Compound, Space group, System, expt., Functional, Remark, Result
GaAl6P4As3, R3m, -, -, BEEF-vdW, -, calculated minimum direct band gap 1.720 eV
CdSnZn2Te4, I-4, (001)-plane biaxial strain: +0.75%, -, HSE06 hybrid DFT, -, calculated minimum direct band gap 1.899 eV; strain energy 0.371 meV atom⁻¹; mean in-plane normal stress in the tension-positive convention 0.264 GPa
Pb2TiO4, I4/mmm, on the lattice of Ca2TiO4, -, PBEsol+U, -, calculated minimum direct band gap 1.498 eV
KrF3, P2_1/c, pressurized to 1 GPa, -, vdW-DF3-opt1, -, calculated minimum direct band gap 2.588 eV
FrCsNaSb, P-3m1, -, -, r2SCAN meta-GGA, -, calculated minimum direct band gap 0.690 eV
CsAuS, Cmcm, -, -, HSE06 hybrid DFT, -, calculated minimum direct band gap 2.953 eV
Ba2MoWO8, I-4, -, -, r2SCAN meta-GGA, -, calculated minimum direct band gap 4.617 eV
Mg3Cd2ZnO6, P3m1, -, -, M06-SX, -, calculated minimum direct band gap 1.538 eV
C6F8O4, P-1, at 1.5 GPa, -, HSE06+D3(BJ), -, calculated minimum direct band gap 4.572 eV
InGa2AlSb4, I-4, -, -, HSE06 hybrid DFT, -, calculated minimum direct band gap 1.004 eV; GH 31.25 GPa; polycrystalline Young's modulus (Hill) 77.99 GPa; stiffness matrix element C11 82.63 GPa; stiffness matrix element C12 38.75 GPa; stiffness matrix element C13 36.05 GPa
CsO2Cl, Cmcm, "+3% biaxial strain in the (100) plane, other dimensions held", -, mTASK, -, calculated minimum direct band gap 4.941 eV
Ag5F4I, I4/m, (001)-plane biaxial strain: +2.25%, -, HSE06 hybrid DFT, -, calculated minimum direct band gap 2.281 eV; strain energy 4.884 meV atom⁻¹; mean in-plane normal stress in the tension-positive convention 1.994 GPa
thiourea (CH4N2S), Pnma, "ε = +2.4% along [001], all other strain components zero", -, HSE06+D3, -, calculated minimum direct band gap 4.747 eV
C10H11NTe, P-1, -, -, DD-RSH-CAM, -, calculated minimum direct band gap 5.153 eV
C54 RuAl2, -, (001)-plane biaxial strain: -1%, -, r²SCAN+rVV10, doubtful: the gap is so narrow that the bands may be crossed or inverted, calculated minimum direct band gap 1.352 eV
GeCl2Br2, C2/c, at 6 GPa, -, DD-RSH-CAM, -, calculated minimum direct band gap 5.576 eV
La2Sb2O4I3Br, I4mm, -, -, rev-vdW-DF2, -, calculated minimum direct band gap 1.691 eV
Ca2MoSeO8, I-4, -, -, DFT (PBEsol), -, calculated minimum direct band gap 3.801 eV
SrB2S4, R-3, (0001)-plane biaxial strain: +2%, -, DSH, -, calculated minimum direct band gap 4.873 eV
C2N2Te2, P2_12_12_1, pressurized to 2 GPa, -, GLLB-SC, -, calculated minimum direct band gap 3.298 eV
coronene (C24H12), -, -, "C24H12 (P21/c): optical gap = 2.8 eV (film, 100 nm, electron energy-loss spectroscopy)", HSE06+D3, -, calculated minimum direct band gap 3.264 eV
SbCl5, P63/mmc, at 1.5 GPa, -, HSE06+D3, -, calculated minimum direct band gap 2.919 eV; hole effective mass (harmonic mean over directions) 3.428 m_e
TeSe2, P4_12_12, -, -, HSE06+D3(BJ), -, calculated minimum direct band gap 1.371 eV
La2Te2S, R-3m, -, -, DFT-LDA, -, calculated minimum direct band gap 1.187 eV